{"compound": "orthorhombic potassium thallium bromide (K2TlBr3)", "space_group": "Immm", "system": "(010) surface plane, film thickness 16.3 Å", "method": "r2SCAN meta-GGA", "ionization energy [eV]": 5.73}
{"compound": "trigonal ordered In0.25Al0.75As0.5Sb0.5(11-20) surface", "space_group": "P3m1", "system": "film thickness 10.6 Å", "method": "HSE03", "ionization energy [eV]": 5.05}
{"compound": "trigonal ordered Ga0.75Al0.25P0.25As0.75(11-20) surface", "space_group": "P3m1", "system": "film thickness 4.0 Å", "method": "HISS+SOC", "ionization energy [eV]": 6.30}
{"compound": "B5N4P", "space_group": "I-4", "system": "(100) surface, 12.1 Å film", "method": "mBEEF", "ionization energy [eV]": 5.50}
{"compound": "trigonal ordered Mg0.25Zn0.75S0.75Se0.25(11-20) surface", "space_group": "P3m1", "system": "film thickness 7.8 Å", "method": "MS1", "ionization energy [eV]": 6.18}
{"compound": "CaTiF6", "space_group": "C2/m", "system": "(010) surface, 11.6 Å film", "method": "HISS", "ionization energy [eV]": 11.22}
{"compound": "tetragonal lithium aluminum oxide (LiAlO2)", "space_group": "I4_1/amd", "system": "(110) surface plane, film thickness 8.2 Å", "method": "LAK", "ionization energy [eV]": 6.16}
{"compound": "rhombohedral InAsF6(11-20) surface", "space_group": "R-3", "system": "film thickness 15.2 Å", "method": "TM", "ionization energy [eV]": 7.60}
{"compound": "rhombohedral MgPSe3", "space_group": "R-3", "system": "nanosheet, number of layers: 1", "method": "r2SCAN+D3(BJ)", "ionization energy [eV]": 6.24}
{"compound": "GeO2", "system": "(001)-oriented film, ~10 Å thick", "method": "DFT (PBEsol)", "ionization energy [eV]": 8.34}
{"compound": "SrMoO4", "space_group": "Cmcm", "system": "(100) surface, 3.8 Å film", "method": "r2SCAN meta-GGA", "ionization energy [eV]": 7.51}
{"compound": "SrAl2Ge2O8", "space_group": "P-3", "system": "(11-20) surface, 8.0 Å film", "method": "HSE06 hybrid DFT", "ionization energy [eV]": 6.67}
{"compound": "SrPdTe", "space_group": "P-6m2", "system": "(11-20) surface, 6.9 Å film", "method": "DFT (PBEsol)", "ionization energy [eV]": 3.98}
{"compound": "Ba2Si3O8", "space_group": "P21/c", "system": "(100) surface, 12.4 Å film", "method": "PBEsol+D3(BJ)", "ionization energy [eV]": 5.41}
{"compound": "orthorhombic ordered Ga0.2Al0.8P0.4As0.6(100) surface", "space_group": "Imm2", "system": "film thickness 4.0 Å", "method": "r2SCAN meta-GGA", "ionization energy [eV]": 5.89}
{"compound": "trigonal RbNaTeBr6(11-20) surface", "space_group": "P312", "system": "film thickness 14.7 Å", "method": "rMS-RPBEl", "ionization energy [eV]": 6.01}
{"compound": "trigonal calcium tin telluride (CaSn2Te3)", "space_group": "P-3m1", "system": "(10-10) surface plane, film thickness 15.4 Å", "method": "DFT (PBEsol)", "ionization energy [eV]": 4.80}
{"compound": "calcium bismuth sulfide (CaBi2S4)", "system": "nanosheet", "method": "SG4", "ionization energy [eV]": 6.35}
{"compound": "rhombohedral potassium rhodium fluoride (KRhF6)", "space_group": "R-3m", "system": "(11-20) surface plane, film thickness 3.8 Å", "method": "HSE06 hybrid DFT", "remark": "doubtful: this k-mesh is coarse for a metal", "ionization energy [eV]": 9.57}
{"compound": "trigonal strontium zinc fluoride (SrZn2F6)", "space_group": "P-31m", "system": "(11-20) surface plane, film thickness 5.3 Å", "method": "HSE06 hybrid DFT", "ionization energy [eV]": 9.54}
{"compound": "RbK2H2F", "space_group": "I4/mmm", "system": "(001) surface, 8.4 Å film", "method": "r2SCAN meta-GGA", "ionization energy [eV]": 4.20}
{"compound": "orthorhombic copper tin sulfide (Cu2SnS3)", "space_group": "Cmc2_1", "system": "(110) surface plane, film thickness 11.4 Å", "method": "MS1", "ionization energy [eV]": 5.05, "experiment": "Cu2SnS3 (Cc): ionisation energy 5.18 eV (powder, photoemission yield spectroscopy)"}
{"compound": "rhombohedral ordered Hg0.4Zn0.6Se0.4Te0.6(11-20) surface", "space_group": "R3m", "system": "film thickness 8.6 Å", "method": "r2SCAN meta-GGA", "ionization energy [eV]": 5.54}
{"compound": "Ruddlesden-Popper Ba2ZrO4", "space_group": "I4/mmm", "system": "(100) surface, 8.3 Å film", "method": "r2SCAN meta-GGA", "ionization energy [eV]": 3.92}